First-principles data

Q: What does DFT-HSE06 give for titanium disulfide (space group C2/m, No. 12) (cell parameters taken from ZrS2)?
A: The theoretical minimum vertical band gap is 1.064 eV.

Q: What does r²SCANh give for MgLuNS (space group P4/mmm, No. 123) (cell parameters taken from MgScNS)?
A: The theoretical minimum vertical band gap is 1.797 eV.

Q: What does DD-RSH-CAM+SOC give for Sn2PbSiO8 (space group Cmmm)?
A: The theoretical minimum vertical band gap is 3.180 eV.

Task: estimate the evGW0@r²SCAN result for YCd2SbO6 (space group R3) (on the lattice of YCd2BiO6).
Answer: theoretical minimum vertical band gap 3.489 eV

Q: What does DFT-PBEsol give for Ge3N4 (space group P31c) (+2.4% biaxial strain in the (11-20) plane)?
A: The theoretical minimum vertical band gap is 1.973 eV.

Q: What does LMBJ give for BeS (space group P42/mnm) (+1.5% biaxial strain in the (001) plane)?
A: The theoretical minimum vertical band gap is 5.168 eV.

Q: What does DFT-HSE06 give for GaAl2As3 (space group Cmc2_1, No. 36)?
A: The theoretical minimum vertical band gap is 2.065 eV.

Task: estimate the M08-HX result for NaMgPO4 (space group I-4) (at 20 GPa).
Answer: theoretical minimum vertical band gap 10.72 eV

Task: estimate the DSH result for CsZnGaF6 (space group P312) (on the lattice of CsZnAlF6).
Answer: theoretical minimum vertical band gap 12.01 eV

Task: estimate the HISS+SOC result for Al5AsSb4 (space group I-4m2).
Answer: theoretical minimum vertical band gap 1.608 eV

Q: What does PBE0@PBE give for KLiSe (space group P4/nmm, No. 129) (at 1.5 GPa)?
A: The theoretical minimum vertical band gap is 4.584 eV.

Task: estimate the evGW0@PBEsol result for beta-tellurium trioxide ((11-20) plane strained biaxially by -3%).
Answer: theoretical minimum vertical band gap 3.930 eV

Task: estimate the EV93 result for LaZrTaO6 (space group P42nm).
Answer: theoretical minimum vertical band gap 3.418 eV

Q: What does r²SCAN0 give for BiSbGeO5 (space group Cm, No. 8) ([001] axis strained uniaxially by +2.4%)?
A: The theoretical minimum vertical band gap is 4.747 eV, the strain energy is 3.138 meV per atom and the axial stress under uniaxial loading (tensile positive) is 2.846 GPa.

Task: estimate the DFT-HSE06 result for ZnIn3SbTe4 (space group P1, No. 1).
Answer: theoretical minimum vertical band gap 1.503 eV

Q: What does DFT-r2SCAN give for Ba2Ag2SeTeF2 (space group P4mm, No. 99) ((100) plane strained biaxially by -1.5%)?
A: The theoretical minimum vertical band gap is 1.785 eV.

Task: estimate the mBJ result for SiC2O4 (space group C2/c).
Answer: theoretical minimum vertical band gap 2.844 eV

Q: What does DFT-HSE06 give for ordered Ba0.5Sr0.5Te (space group P4/mmm, No. 123) (at 3 GPa)?
A: The theoretical minimum vertical band gap is 2.202 eV.

Q: What does TPSSh give for NiAs-type magnesium telluride?
A: The theoretical minimum vertical band gap is 2.801 eV.
Experimentally, MgTe (F-43m) has a band gap of 3.6 eV.

Q: What does HSE12s give for HfSeH2 (space group R3m, No. 160)?
A: The theoretical minimum vertical band gap is 1.344 eV and the directional harmonic mean hole mass ⟨1/mh*⟩⁻¹ is 0.628 m0.

Task: estimate the HSE03 result for Ag2GeS3 (space group Cc) (-1% biaxial strain in the (010) plane).
Answer: theoretical minimum vertical band gap 1.457 eV
As measured, unstrained Ag2GeS3 (Cmc21) has a smallest direct gap of 2.13 eV (powder, UV-vis diffuse reflectance).

Task: estimate the DD-RSH-CAM result for chalcostibite CuSbS2 (space group Pnma) (+1% uniaxial strain along [001]).
Answer: theoretical minimum vertical band gap 1.721 eV
In experiments on unstrained CuSbS2 (Pnma), the smallest direct gap is 1.45 eV (powder, diffuse reflectance).

Task: estimate the r²SCAN+SOC result for Ga2AlBAs4 (space group P3m1) (on the lattice of Ga2AlBP4).
Answer: theoretical minimum vertical band gap 0.338 eV

Task: estimate the AM05 result for lanthanum hafnate (space group C2/m, No. 12) (cell parameters taken from La2Ti2O7).
Answer: theoretical minimum vertical band gap 4.062 eV